| crystal | experiment | theory | volume [Å³ per atom] |
|---|---|---|---|
| Ruddlesden–Popper K$_{2}$O$_{7}$SrTa$_{2}$ | volume 14.42 Å³/atom (diffraction) | r²SCAN | 14.4 |